Task: estimate the rigid-ion Morse (force field) result for cubic SrTiO3 (space group Pm-3m, No. 221).
Answer: shear modulus (Hill average) 96.32 GPa, Young's modulus (Hill average) 242.8 GPa, elastic constant C11 255.1 GPa, elastic constant C12 125.9 GPa and elastic constant C44 125.9 GPa
When it is measured, the shear modulus is 116.8 GPa, the Young's modulus is 285 GPa, the C11 is 318.1 GPa (cubic, single crystal), the C12 is 102 GPa (single crystal) and the C44 is 123.5 GPa (cubic perovskite, single crystal, 295 K).

Q: What does vdW-DF-cx give for Fe2GaSb (space group Pmn21, No. 31)?
A: The net moment is 0.92 μB per atom.

Task: estimate the DFT-PBEsol result for TiCo2 (space group P63/mmc, No. 194).
Answer: energy of formation -0.35 eV per atom

Task: estimate the DFT-r2SCAN result for Au2InSb (space group P21/m, No. 11).
Answer: energy of formation -0.12 eV per atom

Task: estimate the rigid-ion Morse (force field) result for rutile GeO2 (space group P42/mnm) (+1.5% uniaxial strain along [110]) (remark: without LO-TO splitting).
Answer: top optical phonon 963 cm⁻¹
As measured, unstrained GeO2 (rutile, P42/mnm) has a highest zone-centre phonon of 870 cm⁻¹ (B2g Raman).

Q: What does DFT-r2SCAN give for ordered W1.5Mo0.5IrCu (space group Pm, No. 6) (+1.5% (010) biaxial strain)?
A: The lattice constant a is 5.435 Å, the lattice constant b is 4.404 Å, the lattice constant c is 5.589 Å, the density is 16.37 g/cm³, the mean distance to the nearest neighbour is 2.680 Å and the shortest distance from Cu to its first shell of neighbours is 2.673 Å.

Q: What does DFT-PBEsol give for NaCl-type SnS?
A: The shear modulus (Hill average) is 33.16 GPa, the Young's modulus (Hill average) is 84.29 GPa, the elastic constant C44 is 18.94 GPa, the transverse speed of sound in a polycrystal is 2.503 km/s and the elastic Debye temperature is 288.9 K.
Experiment gives SnS (Pnma) a shear modulus of 23.11 GPa (polycrystal, 97% dense, ultrasonic speeds), a Young's modulus of 39.6 GPa (ultrasonic pulse echo), a transverse speed of sound of 1701 m/s (ultrasonic pulse echo) and a Debye temperature of 190 K (effective lattice temperature seen by Sn, high-temperature region, 119Sn Mössbauer recoil-free fraction).

Q: What does SevenNet-l3i5 (machine-learned potential) give for MnInGaO4 (space group R3m) (remark: not the ground state)?
A: The elastic constant C44 is 35.36 GPa, the Poisson's ratio (Hill average) is 0.366, the longitudinal speed of sound in a polycrystal is 5.748 km/s, the transverse speed of sound in a polycrystal is 2.641 km/s and the elastic Debye temperature is 380.3 K.

Q: What does DFT-PBEsol give for CoNi3O4 (space group P2/m) (+0.75% uniaxial strain along [100])?
A: The net moment is 0.12 μB per atom.

Q: What does DFT-PBEsol give for hcp Tc (space group P63/mmc, No. 194) (at 5 GPa)?
A: The volume is 13.8 Å³ per atom.
Measurements on Tc (P63/mmc) at ambient pressure find a volume of 14.30 Å³/atom (diffraction).

Task: estimate the DFT-PBEsol result for Yb2SO (space group P4/mmm) (-2% biaxial strain in the (001) plane) (remark: 4f levels left out).
Answer: energy relative to the unstrained cell 11.37 meV/atom and mean in-plane stress, positive in tension -5.368 GPa

Task: estimate the DFT-PBEsol result for ordered Ta0.5Nb0.5P (space group Imm2, No. 44) (uniaxial strain ∥ [100]: -1%).
Answer: calculated band gap 0.00 eV

Q: What does DFT-PBE give for FeCoMn2 (space group F-43m) (-2% biaxial strain in the (111) plane)?
A: The lattice constant a is 5.623 Å, the density is 8.400 g/cm³, the mean distance to the nearest neighbour is 2.414 Å, the shortest distance from Mn to its first shell of neighbours is 2.412 Å, the longest distance from Mn to its first shell of neighbours is 2.501 Å and the strain normal to the (111) plane is 1.301 %.

Q: What does DFT (LDA) give for L11 NiCu (-3.6% (0001) biaxial strain, out-of-plane dimension fixed)?
A: The density of states within about 0.2 eV of the Fermi level is 0.738 states/eV per atom and the mean Fermi velocity is 3.994 10⁵ m/s.

Task: estimate the vdW-DF-C09 result for WSeS (space group P-3m1, No. 164).
Answer: calculated smallest direct gap 1.074 eV
Experiment gives WSeS (alloy, P63/mmc) an optical gap of 1.77 eV (1 layer, micro-photoluminescence peak).

Task: estimate the DFT (LDA) result for Y2PdO4 (space group I4/mmm, No. 139).
Answer: calculated band gap 0.00 eV

Task: estimate the MS2 result for a 2D slab of TaMoSeTe3 (+2% in-plane uniaxial strain perpendicular to the shortest lattice vector).
Answer: density of states within about 0.2 eV of the Fermi level 0.701 states/eV per atom

Q: What does DFT-PBEsol give for SbNbO4 (space group Cmmm, No. 65)?
A: The calculated band gap is 0.46 eV.
In experiments on SbNbO4 (Pna21), the band gap is 3.1 eV (powder).

Q: What does DFT-PBEsol give for InScAlN3 (space group P21, No. 4) (in the unit cell of InGaAlN3)?
A: The mean distance to the nearest neighbour is 1.921 Å and the mean distance from the Sc site to its 4 nearest neighbours is 2.044 Å.

Q: What does GLLB-SC give for Ba2ZrTiO6 (space group Pmm2) (remark: doubtful)?
A: The hole mass (harmonic mean over directions) is 1.512 m_e.

Task: estimate the DFT-r2SCAN result for Pb2TiRuO6 (space group Fm-3m, No. 225).
Answer: net moment 0.20 μB per atom

Q: What does DFT-PBE give for ordered Cd0.5Hg0.5Te (space group R3m, No. 160)?
A: The volume is 36.6 Å³ per atom.

Q: What does GW (G0W0 from PBE) give for KNbO3 (space group P4mm)?
A: The calculated smallest direct gap is 3.706 eV.

Task: estimate the DFT-PBEsol result for ordered Na0.5Li0.5YS2 (space group P1, No. 1) (atomic ordering with Cm symmetry) (remark: doubtful: it relaxed to a cell whose proportions differ from the given one's by over 8%).
Answer: volume 20.8 Å³ per atom